Compound & Space group & Case & Theory & Remark & Result & measured \\
\hline
VAu$_{5}$ & Amm2 & - & r2SCAN & doubtful & volume per atom 17.2 Å^3/atom & - \\
Ba$_{2}$TiSnSe$_{6}$ & Fm$\bar{3}$m & - & v2-sregTM & doubtful & density of states N(E) averaged over approximately E$_{F}$ ± 0.2 eV 0.361 states/eV per atom & - \\
PtAu$_{3}$ & P4/mmm & - & TPSS & - & volume per atom 16.9 Å^3/atom & - \\
YAlF$_{6}$ & Fm$\bar{3}$m & (001) plane strained biaxially by -3% & BLYP & - & volume per atom 15.5 Å^3/atom & - \\
white tin (Sn) & - & (110) plane strained biaxially by -1% & PET-OMAD-S (machine-learned potential) & without LO-TO splitting & ω$_{max}$(Γ) 132 1/cm & unstrained Sn (beta-Sn, body-centred tetragonal, I41/amd): highest zone-centre phonon = 125.1 cm⁻¹ (300 K, Raman scattering) \\
In$_{2}$AlGaN$_{3}$Sb & Pm & - & PET-OMat-S (machine-learned potential) & - & ΔE$_{f}$ -0.10 eV atom⁻¹ & - \\
Mg6IrCu2 & P-3m1 & - & LAK & - & ΔE$_{f}$ -0.12 eV atom⁻¹ & - \\
LiAu$_{2}$Sn & Fm$\bar{3}$m & - & PBEsol & doubtful & mean Fermi speed 10.18 10⁵ m/s & - \\
Ti5S2Se6Te2 & P3m1 & -1% biaxial strain in the (0001) plane & vdW-DF3-opt2 & - & calculated electronic band gap 0.00 eV & - \\
Cu$_{3}$N & P6$_{3}$22 & - & LDA & - & volume per atom 10.3 Å^3/atom & Cu3N (Pm-3m): volume = 13.87 Å³/atom (diffraction) \\
Sr$_{2}$AgAuCu$_{2}$Si$_{4}$ & C222 & - & HSE12s & - & longitudinal sound velocity v$_{l}$ (polycrystalline) 4.857 km/s; S-wave velocity of the polycrystalline material 2.820 km/s; θ$_{D}$ from the mean sound velocity 349.6 K & - \\
Ca$_{3}$YLu$_{2}$Rh$_{6}$ & Cmmm & - & r²SCAN+D3(BJ)-ATM & - & ΔE$_{f}$ -0.69 eV atom⁻¹ & - \\
RbAgTe & P$\bar{6}$m2 & - & HSE06 & - & ΔE$_{f}$ -0.77 eV atom⁻¹ & - \\
HoCo3B2 & P6/mmm & +1.5% uniaxial strain along [11-20] & PBEsol & - & volume per atom 10.5 Å^3/atom & unstrained HoCo3B2 (P6/mmm): volume = 10.99 Å³/atom (diffraction) \\
V6IrAu & Pm-3 & - & PBEsol & - & lowest optical phonon frequency at Γ (imaginary shown as negative) 100.3 1/cm & - \\
In3Al3Sb2As4 & P3m1 & at 1 GPa & PBEsol & without LO-TO splitting & ω$_{max}$(Γ) 368 1/cm & - \\